Computed values

Sn2GeRuS4 (Cmc21), temperature: 300
functional: hybrid DFT (HSE06)
phonon thermal conductivity along c at 300 K from Boltzmann transport calculations with the HSE06 hybrid functional: 3.75 W/mK

alpha-CsSb (P212121), temperature: 300
functional: hybrid DFT (HSE06)
phonon thermal conductivity along c at 300 K from Boltzmann transport calculations with the HSE06 hybrid functional: 0.19 W/mK

ZnBe2O3 (I-4m2), temperature: 300
functional: hybrid DFT (HSE06)
phonon thermal conductivity along c at 300 K from Boltzmann transport calculations with the HSE06 hybrid functional: 26.92 W/mK

CdAu2SnS4 (C2/m), temperature: 300
functional: hybrid DFT (HSE06)
phonon thermal conductivity along c at 300 K from Boltzmann transport calculations with the HSE06 hybrid functional: 2.37 W/mK

cubic BaSnO3 (Pm-3m), temperature: 300
functional: hybrid DFT (HSE06)
phonon thermal conductivity along c at 300 K from Boltzmann transport calculations with the HSE06 hybrid functional: 8.01 W/mK
lab value: thermal conductivity 9.7 W/(m K) (polycrystal, 95% dense, 295 K, from thermal diffusivity and heat capacity)

TiO2 (C2/m), temperature: 300
functional: hybrid DFT (HSE06)
phonon thermal conductivity along c at 300 K from Boltzmann transport calculations with the HSE06 hybrid functional: 6.86 W/mK
lab value: TiO2 (rutile, P42/mnm): thermal conductivity 12.85 W/(m K) (single crystal, along c, 300 K)

wurtzite ZnS (P63mc), temperature: 300
functional: hybrid DFT (HSE06)
phonon thermal conductivity along c at 300 K from Boltzmann transport calculations with the HSE06 hybrid functional: 37.40 W/mK
lab value: ZnS (zincblende, F-43m): thermal conductivity 26.4 W/(m K) (273 K, natural mineral)

Zr4TeO11 (P-1), temperature: 300
functional: hybrid DFT (HSE06)
phonon thermal conductivity along c at 300 K from Boltzmann transport calculations with the HSE06 hybrid functional: 3.01 W/mK